DFT results

Q: What does LDA give for AuCuF6 [R-3] (+4.5% shear strain between [0001] and [11-20]) (remark: doubtful: it relaxed to a cell whose proportions differ from the given one's by over 8%)?
A: The min. optical phonon freq. at Γ (imag. as negative) is 117.7 cm⁻¹.

Task: estimate the PBEsol result for CsCaP [P-62m, No. 189].
Answer: min. optical phonon freq. at Γ (imag. as negative) -131.2 cm⁻¹

Task: estimate the PET-MAD-S 1.6 (machine-learned potential) result for In4NAs3 [P3m1, No. 156] (cell parameters taken from In4NP3).
Answer: min. optical phonon freq. at Γ (imag. as negative) 27.83 cm⁻¹

Q: What does vdW-DF-cx give for Ca2CuO3 [Immm] (+2% biaxial strain in the (100) plane)?
A: The min. optical phonon freq. at Γ (imag. as negative) is 149.1 cm⁻¹.

Task: estimate the r²SCAN result for Ti3MoSi2 [Fmm2, No. 42].
Answer: min. optical phonon freq. at Γ (imag. as negative) 169.2 cm⁻¹

Task: estimate the SevenNet-0 (machine-learned potential) result for La5LuIn2N2 [I4/mmm, No. 139].
Answer: min. optical phonon freq. at Γ (imag. as negative) -25.27 cm⁻¹

Q: What does LDA give for MgPdCuGe [F-43m, No. 216]?
A: The min. optical phonon freq. at Γ (imag. as negative) is 102.7 cm⁻¹.

Q: What does HSE06 give for LaScNi2Sn2 [P-3m1] (at 2 GPa)?
A: The min. optical phonon freq. at Γ (imag. as negative) is 95.75 cm⁻¹.

Task: estimate the PBEsol result for MgTiPtCu [F-43m, No. 216].
Answer: min. optical phonon freq. at Γ (imag. as negative) 94.11 cm⁻¹, λ_ep 0.525 and conduction-electron mean free path at 300 K 2.690 nm

Q: What does CHGNet 0.3.0 (machine-learned potential) give for hexagonal titanium diboride (-2.25% strain applied along the [11-20] axis)?
A: The min. optical phonon freq. at Γ (imag. as negative) is 215.3 cm⁻¹.

Q: What does PBEsol give for calcium oxide (CaO) (+3.6% [110]/[001] shear strain)?
A: The min. optical phonon freq. at Γ (imag. as negative) is 270.2 cm⁻¹, the orientationally averaged electronic relative permittivity ε_r,∞ is 3.860 and the static refractive index n(0) averaged over directions is 1.965.
Measurements on unstrained CaO (Fm-3m) find an electronic permittivity of 3.27 and a refractive index of 1.837 (single crystal, at 589 nm, 298 K).

Q: What does r²SCAN give for HgPbF6 [R-3, No. 148]?
A: The min. optical phonon freq. at Γ (imag. as negative) is 67.29 cm⁻¹, the orientationally averaged electronic relative permittivity ε_r,∞ is 2.862 and the static refractive index n(0) averaged over directions is 1.692.

Task: estimate the PET-MAD-S 1.6+D3(BJ) (machine-learned potential) result for In3GaTe2Se2 [R3m, No. 160] (+1.5% [1-100]/[11-20] shear strain).
Answer: min. optical phonon freq. at Γ (imag. as negative) 18.80 cm⁻¹

Task: estimate the PBEsol result for MgPd3Ag2 [P-3m1, No. 164].
Answer: min. optical phonon freq. at Γ (imag. as negative) 89.66 cm⁻¹

Q: What does r²SCAN give for K2NiF4-type barium orthostannate (+3% strain applied along the [100] axis)?
A: The min. optical phonon freq. at Γ (imag. as negative) is 86.00 cm⁻¹, the isotropic average of the lattice thermal conductivity tensor at 300 K is 4.963 W/(m·K), the 300 K lattice thermal conductivity (LTC) transverse to the c axis is 5.335 W/(m·K), the lattice thermal conductivity in the c direction at 300 K is 4.220 W/(m·K) and the direction-averaged lattice contribution to the thermal conductivity at 300 K with every element isotopically pure is 4.984 W/(m·K).

Task: estimate the r2SCAN+rVV10 result for Hf4S5Se3 [Pm].
Answer: min. optical phonon freq. at Γ (imag. as negative) 21.56 cm⁻¹

Task: estimate the LDA result for CaSiAs2 [I-42d, No. 122].
Answer: min. optical phonon freq. at Γ (imag. as negative) 60.84 cm⁻¹

Task: estimate the PBEsol result for Ti3MoRu2 [Cmmm, No. 65].
Answer: min. optical phonon freq. at Γ (imag. as negative) 145.2 cm⁻¹

Task: estimate the PBEsol result for calcium pyrophosphate (Ca2P2O7) [C2/m, No. 12].
Answer: min. optical phonon freq. at Γ (imag. as negative) 88.06 cm⁻¹

Q: What does PET-OMat-S (machine-learned potential) give for Au2Cd3 [P-3m1, No. 164]?
A: The min. optical phonon freq. at Γ (imag. as negative) is 45.22 cm⁻¹.

Q: What does PBEsol give for Zr4RuCu [Cmmm, No. 65]?
A: The min. optical phonon freq. at Γ (imag. as negative) is 94.62 cm⁻¹.

Task: estimate the PBEsol result for CuTaAl6 [P4/mmm].
Answer: min. optical phonon freq. at Γ (imag. as negative) 59.56 cm⁻¹, basal-plane resistivity due to electron-phonon scattering at 300 K 24.90 micro-ohm cm, phonon-limited resistivity along the c axis at 300 K 33.22 micro-ohm cm, λ_ep 0.926 and conduction-electron mean free path at 300 K 4.359 nm

Q: What does PBEsol give for SrCaF4 [P4/mmm, No. 123]?
A: The min. optical phonon freq. at Γ (imag. as negative) is 145.5 cm⁻¹, the isotropic average of the lattice thermal conductivity tensor at 300 K is 4.786 W/(m·K), the 300 K lattice thermal conductivity (LTC) transverse to the c axis is 5.239 W/(m·K), the lattice thermal conductivity in the c direction at 300 K is 3.881 W/(m·K) and the direction-averaged lattice contribution to the thermal conductivity at 300 K with every element isotopically pure is 4.793 W/(m·K).
Measurements on SrCaF4 (alloy, Fm-3m) find a thermal conductivity of 3.38 W/(m K) (295 K).

Task: estimate the HSE06 result for lead aluminate (PbAl2O4) [P6322, No. 182].
Answer: min. optical phonon freq. at Γ (imag. as negative) -136.0 cm⁻¹